Calculated properties

ZrGeO4 (Pmmm) | SevenNet-0 (machine-learned potential) | volume: 12 Å³ per atom [observed: ZrGeO4 (I41/a): volume = 10.41 Å³/atom (diffraction)]
CdZnSe2 (P3m1) | DFT-PBEsol | volume: 25 Å³ per atom